DFT results

Task: estimate the HSE06 result for SrCaPtCuAl4 (space group Pm).
Answer: calculated band gap 0.0 eV

Q: What does PBEsol+DMFT give for TiCo2Al2 (space group R3m)?
A: The largest lasting moment of a d shell in the paramagnet is 0.381 μB and the largest instantaneous moment of a d shell is 1.651 μB.

Task: estimate the r2SCAN-L result for S incorporated on the N sublattice in Ti4ZnInN2 (space group P-6m2) (1/8 substitution).
Answer: density of states within about 0.4 eV of the Fermi level 0.506 states/eV per atom

Task: estimate the MACE-MPA-0 (machine-learned potential) result for Sc5SiS4 (space group I4/m).
Answer: bulk modulus 90 GPa

Q: What does HSE06 give for the (001) surface of WPt2Ni2 (space group C2/m) (d_slab = 8.6 Å) (remark: doubtful: it includes the strain energy of another functional's geometry)?
A: The surface energy is 2.6 J/m².

Q: What does r2SCAN give for the neutral Ta vacancy (site 2 of 7) in ordered Ta1.75Nb0.25N (space group P3m1) (48-atom host supercell)?
A: The density of states within about 0.4 eV of the Fermi level is 0.417 states/eV per atom.

Q: What does PBEsol give for the (10-10) surface of In6N3PAs2 (space group P31m) (5.8 Å film)?
A: The ionization potential is 5.1 eV.

Q: What does PBEsol give for neutral Ir on the Sc site in Sc2IrBiO8 (space group Cmmm) (24-atom cell, chemical potentials of the pure elements) (remark: not the ground state; doubtful)?
A: The defect formation energy is 6.9 eV.

Q: What does HSE06 give for the (010) surface of Ru3CuAl6 (space group Amm2) (d_slab = 8.7 Å)?
A: The density of states within about 0.2 eV of the Fermi level is 0.295 states/eV per atom.

Task: estimate the PET-OMat-S (machine-learned potential) result for Ta10CuPd (space group P-1).
Answer: transverse speed of sound in a polycrystal 1.940 km/s and elastic Debye temperature 250.0 K

Task: estimate the PBEsol result for NaHgSe (space group C2/m) (remark: doubtful: it relaxed to a cell whose proportions differ from the given one's by over 8%).
Answer: mean electron mass 0.22 electron masses

Task: estimate the WC result for Mg4Ag4BiSb3 (space group I4mm).
Answer: density of states within about 0.4 eV of the Fermi level 0.189 states/eV per atom

Q: What does r2SCAN give for a neutral native Ni interstitial in NiSe2V2O10 (space group P-1) (30-atom host supercell)?
A: The largest shift of a host atom is 0.421 Å.

Experimentally, undoped Bi4Si3O12 (I-43d) has an optical gap of 4.35 eV (single crystal, transmission cut-off wavelength).
Q: What does PBEsol give for Sc substituting for Bi in Bi4Si3O12 (space group I-43d) (1 in 8)?
A: The calculated widest gap near the Fermi level is 3.895 eV and the calculated gap between filled and empty levels is 3.895 eV.

Task: estimate the HSE06 result for HfCoNiIn (space group F-43m).
Answer: net moment 0.5 μB per atom

Task: estimate the PET-OMAD-S (machine-learned potential) result for Sc4Zr (space group I4/m).
Answer: volume 23 Å³ per atom

Q: What does r2SCAN give for TiMn2Co6As6 (space group R-3)?
A: The volume is 15 Å³ per atom.

Task: estimate the SCAN+rVV10 result for Br substituting for F (1-fold site) in CsSbF4 (space group C2) (1 in 16) (remark: doubtful: it includes the strain energy of another functional's geometry).
Answer: substitution energy 2.5 eV

Task: estimate the r2SCAN result for P incorporated on the O sublattice in K2H6PbO6 (space group R-3) (1/24 substitution).
Answer: substitution energy 5.0 eV

Task: estimate the PBE0+SOC result for LiTlSSe (space group I212121).
Answer: calculated widest gap near the Fermi level 2.485 eV and calculated gap between filled and empty levels 2.485 eV

Q: What does r2SCAN give for neutral Co on the Sb site in CoPdSb2 (space group P-3m1) (36-atom host supercell)?
A: The density of states within about 0.4 eV of the Fermi level is 0.539 states/eV per atom, the spin polarisation near the Fermi level is -0.39 %, the net spin moment of the cell is 2.539 μB and the largest spin moment on one atom is 2.184 μB.

Task: estimate the r2SCAN result for Pb substituting for In (6-fold site) in In3Bi3S8 (space group R-3m) (1 in 6).
Answer: density of states within about 0.4 eV of the Fermi level 0.194 states/eV per atom

Task: estimate the HSE06 result for the neutral N vacancy (4-fold site) in RbCaH6N3 (space group C2/c) (44-atom host supercell).
Answer: calculated widest gap near the Fermi level 3.629 eV and calculated gap between filled and empty levels 0.000 eV

Task: estimate the r2SCAN result for Ca2Cu4GaSi3 (space group P-4m2).
Answer: density of states within about 0.4 eV of the Fermi level 0.380 states/eV per atom